Calculated properties

| compound | space group | case | functional | remark | result | observed |
|---|---|---|---|---|---|---|
| tetragonal ordered Ba₀.₅Sr₀.₅TiO₃ | P4/mmm, no. 123 | P4/mmm ordering, 33% unlike pairs | PBE0 | doubtful: it includes the strain energy of another functional's geometry | ΔE vs. Fm-3m order -7.235 meV atom⁻¹ | - |
| rhombohedral MnS | R-3m, no. 166 | biaxially strained by +1.2% in the (0001) plane | PBEsol | - | a-axis length 3.622 angstrom; lattice parameter c 8.555 angstrom; density ρ 4.459 g/cm3; average nearest-neighbor distance ⟨d_NN⟩ 2.531 angstrom; shortest S nearest-neighbour distance 2.531 angstrom; largest S–ligand distance in the first coordination shell 2.531 angstrom | unstrained MnS (Fm-3m): density 4 g/cm³ |
| trigonal InGe₂SbTe₅ | P3m1, no. 156 | - | HSE03 | - | calculated lowest direct bandgap 0.827 eV | - |
| orthorhombic PAsO₄ | Pnma, no. 62 | - | r²SCAN+D3(BJ) | doubtful | harmonic mean of the directional hole effective masses 3.440 m_0 | - |
| monoclinic ordered Cd₀.₅Zn₀.₅MnTe₂ | Pm, no. 6 | - | MACE-MPA-0 (machine-learned potential) | - | G_VRH 13.07 GPa; E_VRH 35.19 GPa | - |
| θ-Ni2Si | P63/mmc | - | rev-vdW-DF2 | - | volume per atom 10.9 Å^3/atom | volume 10.51 Å³/atom (diffraction) |
| tetragonal RhMo | P4/mmm, no. 123 | - | RPBE | - | volume per atom 15.0 Å^3/atom | - |
| cuprite Cu₂O | - | under uniaxial strain of +1.5% in the [111] direction | MACE-MPA-0+D3(BJ) (machine-learned potential) | - | frequency of the lowest Γ-point optical mode (negative values denote imaginary frequencies) 50.03 cm-1 | - |
| trigonal Se | - | biaxially strained by +0.5% in the (0001) plane | PBE+D3(BJ) | - | strain component in the direction normal to (0001) -0.279 % | - |
| O3-CoNaO₂ | - | - | TASK | doubtful: the result may have an error that comes from the set-up or the analysis | electron band mass 1.47 m_0 | - |
| anatase TiO2 | I41/amd | - | GFN1-xTB (tight binding) | doubtful | harmonic mean of the directional hole effective masses 1.206 m_0 | hole mass 0.8 m_e (anatase) |
| trigonal In₄SbAlN₆ | P3m1, no. 156 | - | PBEsol | - | volume per atom 15.1 Å^3/atom | - |
| zinc-blende GaN | F-43m | - | HSE06 | - | calculated band gap 3.23 eV | band gap 3.3 eV (cubic) |
| trigonal ordered ZrS₁.₅Te₀.₅ | P3m1, no. 156 | (0001) biaxial strain, ε_∥ = +3%, ε_⊥ = 0 | LDA | - | calculated band gap 0.00 eV | - |
| isoferroplatinum (FePt₃) | - | - | PBE | not the ground state | electronic density of states near the Fermi level (within about 0.2 eV) 1.098 states/eV per atom; Fermi-surface average of v_F 3.106 10⁵ m/s; spin polarization P close to the Fermi level -35.45 %; highest spin magnetic moment among all atomic sites 3.205 μ_B | ordered moment 3.3 μB (for Fe, neutron diffraction) |
| trigonal TiSSe | P-3m1, no. 164 | lattice fixed to that of HfSSe | r²SCAN+D3(BJ) | - | C44 8.16 GPa; Poisson's ratio (Voigt–Reuss–Hill average) 0.096 | - |
| orthorhombic Al₃As₂Sb | Imm2, no. 44 | biaxially strained by +1% in the (001) plane | HSE06@PBE | - | calculated band gap 1.65 eV | - |
| A15 W | - | - | LDA | - | calculated band gap 0.00 eV | band gap 0 eV (β, a metal, no gap) |
| hexagonal CuMgCaS₃ | P-62m, no. 189 | - | r²SCAN | doubtful | electronic density of states near the Fermi level (within about 0.4 eV) 0.495 states/eV per atom | - |
| orthorhombic ordered W₀.₅Mo₀.₅O₃ | Imma, no. 74 | biaxially strained by +0.5% in the (100) plane | PBEsol | - | volume per atom 14.1 Å^3/atom | - |
| hcp Ti | - | - | r²SCAN | - | volume per atom 17.3 Å^3/atom | volume 17.64 Å³/atom (diffraction) |
| CoNi3Ge2Si2 | P4mm | +1.6% uniaxial strain along [001], other dimensions held | LDA | - | electronic density of states near the Fermi level (within about 0.2 eV) 0.233 states/eV per atom | - |
| trigonal Ni₂CoSi₆ | P-3m1, no. 164 | applied [1-100]–[0001] shear of +2.25% | PBE | - | electronic density of states near the Fermi level (within about 0.2 eV) 0.205 states/eV per atom; energy difference ΔE with respect to the unstrained lattice 1.360 meV atom⁻¹; shear stress component 1.488 GPa | - |
| trigonal ordered Ta₁.₅Nb₁.₅VN₄ | P3m1, no. 156 | biaxially strained by -1.6% in the (0001) plane | PBEsol | - | a-axis length 2.843 angstrom; lattice parameter c 22.57 angstrom; density ρ 10.89 g/cm3; average nearest-neighbor distance ⟨d_NN⟩ 2.151 angstrom; shortest N nearest-neighbour distance 2.084 angstrom; largest N–ligand distance in the first coordination shell 2.194 angstrom | - |
| trigonal ordered Hg₀.₅Cd₀.₅S₀.₇₅Se₀.₂₅ | P3m1, no. 156 | - | PBEsol | - | frequency of the lowest Γ-point optical mode (negative values denote imaginary frequencies) 22.55 cm-1 | - |
| tetragonal PdFeHfSi₂ | I-4m2, no. 119 | - | PBE | - | calculated band gap 0.00 eV | - |
| LiAsF6 | R-3 | - | PBE | - | calculated band gap 5.02 eV | - |
| orthorhombic Pt₂Rh₂LaSm | Imm2, no. 44 | - | r²SCAN | - | net magnetic moment μ 0.94 μB/atom | - |
| orthorhombic ZnGeCS | Pmm2, no. 25 | - | rev-vdW-DF2 | - | electron band mass 0.27 m_0 | - |
| trigonal ordered ReS₀.₅Se₁.₅ | P3m1, no. 156 | - | PBE+D3(BJ) | - | density ρ 9.664 g/cm3; average nearest-neighbor distance ⟨d_NN⟩ 2.485 angstrom; a-axis length 3.164 angstrom; lattice parameter c 25.42 angstrom; average distance from the Re site to its 6 nearest neighbors 2.504 angstrom | - |
| AuCu3-type Ga₃Lu | - | under uniaxial strain of +3% in the [111] direction | PET-OMat-S (machine-learned potential) | - | energy difference ΔE with respect to the unstrained lattice 4.269 meV atom⁻¹; uniaxial stress (tension positive) 2.353 GPa | - |
| orthorhombic ordered GeS₀.₅Se₀.₅ | Pmn2₁, no. 31 | - | LDA | doubtful | electron band mass 0.32 m_0 | - |